First-principles data

* wurtzite LiBr(10-10), 3.6 Å thick film: PET-MAD-S 1.6+D3(BJ) (machine-learned potential) surface energy per unit area 0.24 J m-2
* β-Ge3N4(0001), 4.6 Å thick film: PBE E_vac − E_CBM 5.71 eV
* wurtzite AlAs(10-10), 3.5 Å thick film: HSE06 calculated lowest direct bandgap 3.349 eV [experiment: bulk AlAs (zincblende, F-43m): smallest direct gap 2.95 eV (300 K)]
* sodium lithium fluoride (Na2LiF3) (P-3m1), (10-10) slab, 5.5 Å thick film: WC E_vac − E_CBM 1.28 eV
* In2Te2S (Cm), Cd substituting for In (Cd_In) (next to 1 S and 3 Te), 1/12 substitution: PET-OMAD-S (machine-learned potential) energy of substitution 0.10 eV
* Y-Sc-Cu compound Y3ScCu4 (Im-3m), neutral Y-site vacancy (V_Y), relative to the pure elements, supercell of 32 atoms: PBE defect formation enthalpy ΔHf 2.17 eV
* TiGeO4(010) (Cmmm), 6.4 Å thick film: PBEsol mean distance to the closest neighbouring atom 1.841 Å, film thickness (nucleus to nucleus) 5.967 Å, shortest interatomic distance 1.791 Å
* Pt-Au compound PtAu (P-6m2), (11-20) slab, 9.7 Å thick film: PBEsol (remark: doubtful) electronic DOS in a window of about ±0.2 eV centered on the Fermi energy 0.661 states/eV per atom
* C2Si3 (Cm): PBE+D3(BJ) electronic DOS in a window of about ±0.4 eV centered on the Fermi energy 0.112 states/eV per atom
* Cs3TeF (Pm-3m): r²SCAN+D4 atomic volume 39.5 Å^3/atom
* B19 TiPt (Pmma): MEAM (force field) atomic volume 15.8 Å^3/atom [experiment: TiPt (Pm-3m): volume 16.26 Å³/atom (diffraction)]
* MnSnCl6 (R3), sheet, 1 layer: SevenNet-0 (machine-learned potential) (remark: doubtful: it includes the strain energy of another functional's geometry) E_form -1.11 eV per atom